Simulation summary

crystal & symmetry & system & theory & remark & result & expt. \\
\hline
Cs2La2ZnCdSe6 & Amm2 & - & r2SCAN meta-GGA & - & hole effective mass mh* harmonically averaged over directions 0.724 m_0 & - \\
HfTiIr2Au2Ga2 & P-4m2 & - & DFT (PBEsol) & - & formation energy from the elements -0.50 eV atom⁻¹ & - \\
KClF & I4/mmm & - & r2SCAN meta-GGA & - & highest phonon frequency at q = 0 for the cell used in the calculation 439.5 cm⁻¹ & - \\
BaSc3Al8 & P3m1 & - & PET-OMat-S (machine-learned potential) & - & bulk modulus B0 65 GPa & - \\
HfSn2S5Se & Cm & -3% uniaxial strain along [001] & HSE06+D3(BJ) & - & calculated smallest direct gap 1.695 eV & - \\
Li2LuBiTe4 & P2/m & - & optB88-vdW & - & calculated band gap Eg 1.31 eV & - \\
In2Ga2AlP5 & I-4m2 & - & DFT (PBEsol) & - & lowest zone-center optical phonon frequency (negative if imaginary) 57.54 cm⁻¹; average high-frequency dielectric constant 10.38; orientationally averaged refractive index in the long-wavelength limit 3.222 & - \\
VCu3 & Pm-3m & - & r2SCAN meta-GGA & - & cell volume per atom 12.6 A^3/atom & - \\
Mg2PtZn3 & R-3m & - & DFT (PBEsol) & - & cell volume per atom 15.7 A^3/atom & - \\
Sc3Ga2N5 & R-3m & at the lattice parameters of Sc3In2N5 & HSE06 hybrid DFT & - & calculated band gap Eg 2.10 eV & - \\
RuRh3Pt4 & P4/mmm & - & r2SCAN meta-GGA & - & DOS within ~0.2 eV of EF 1.170 states/eV per atom & - \\
LiNbO3-type zinc metatitanate & - & +1.6% strain applied along the [1-100] axis & DD-RSH-CAM & - & calculated smallest direct gap 5.860 eV & unstrained ZnTiO3 (R-3): band gap = 3.1 eV \\
GaAlAsSb & P3m1 & - & DFT (PBEsol) & - & Voigt–Reuss–Hill shear modulus 34.06 GPa; Young's modulus (Voigt–Reuss–Hill average) 86.11 GPa; elastic tensor component C11 112.2 GPa; elastic tensor component C12 40.72 GPa; elastic tensor component C13 28.29 GPa & - \\
SrCaNb2B8 & Immm & - & DFT (PBEsol) & - & cell volume per atom 10.6 A^3/atom & - \\
In2AlGaSe4 & I-42m & - & PET-MAD-S 1.6 (machine-learned potential) & - & formation energy from the elements -0.69 eV atom⁻¹ & - \\
Rb2CaThSe4 & P2/m & - & PET-OMat-S (machine-learned potential) & - & cell volume per atom 33.2 A^3/atom & - \\
1T-hafnium disulphide & P-3m1 & ε = +1.5% along [11-20], all other strain components zero & r²SCAN+D3(BJ) & - & mean nearest-neighbour distance 2.533 Å; shortest bond length from S to its first coordination sphere 2.533 Å; longest S–neighbour distance in the first coordination sphere 2.545 Å & - \\
BaCaMg & I4mm & - & r2SCAN meta-GGA & - & bulk resistivity at room temperature 46.9 μΩ cm & - \\
stannite BeCu2SnSe4 & I-42m & - & r2SCAN meta-GGA & - & cell volume per atom 21.5 A^3/atom & - \\
Rb2MoOBr5 & I4mm & - & mBEEF & - & cell volume per atom 33.4 A^3/atom & - \\
Be2HgZnS4 & Cm & - & r2SCAN meta-GGA & without LO-TO splitting & top zone-centre optical mode 579 cm⁻¹ & - \\
Ti6BAs2 & P-62m & - & r2SCAN meta-GGA & - & density 5.591 g/cm³; mean nearest-neighbour distance 2.502 Å; lattice parameter along the a axis 6.691 Å; lattice parameter c 3.430 Å; average As-site bond length (9 nearest neighbors) 2.657 Å & - \\
MgCN2 & R-3m & +0.5% uniaxial strain along [0001] & HSE06 hybrid DFT & - & average Poisson strain -0.147 % & - \\
Au2Ga2Se3Te & C2 & - & r2SCAN meta-GGA & - & hole effective mass mh* harmonically averaged over directions 0.227 m_0 & - \\
BaPtInSn2 & Imm2 & -0.8% biaxial strain parallel to (001) & r2SCAN meta-GGA & - & lattice parameter along the a axis 4.771 Å; lattice parameter b 4.915 Å; lattice parameter c 11.46 Å; density 8.461 g/cm³; mean nearest-neighbour distance 2.844 Å; shortest bond length from In to its first coordination sphere 2.715 Å & - \\
Ni5SiP & P4/mmm & - & DFT (PBEsol) & - & DOS within ~0.2 eV of EF 0.575 states/eV per atom; Voigt–Reuss–Hill shear modulus 88.52 GPa; Young's modulus (Voigt–Reuss–Hill average) 235.1 GPa; elastic tensor component C11 335.2 GPa; elastic tensor component C12 157.4 GPa; elastic tensor component C13 187.1 GPa & - \\
ZnBiS2Cl & C2/m & - & WC & - & cell volume per atom 21.2 A^3/atom & - \\
B8 magnesium telluride & - & - & MACE-MPA-0 (machine-learned potential) & - & cell volume per atom 26.6 A^3/atom & MgTe (P63mc): volume = 32.42 Å³/atom (diffraction) \\
Zn3Cd & R-3m & - & PET-OMat-S (machine-learned potential) & - & cell volume per atom 17.4 A^3/atom & - \\
Ga3AlPSb3 & Cm & - & DFT (PBEsol) & doubtful: the gap is so narrow that the bands may be crossed or inverted & calculated smallest direct gap 0.083 eV & - \\
Cu2Te2S & C2/m & -1.5% biaxial strain in the (001) plane & HSE06 hybrid DFT & - & DOS within ~0.2 eV of EF 0.270 states/eV per atom; E_strained − E_unstrained 1.769 meV/atom; direction-averaged in-plane stress σip (positive for tension) -0.835 GPa & - \\
CrF4 & P21/c & - & vdW-DF2 & - & cell volume per atom 12.5 A^3/atom & CrF4 (C2/c): volume = 12.42 Å³/atom (diffraction) \\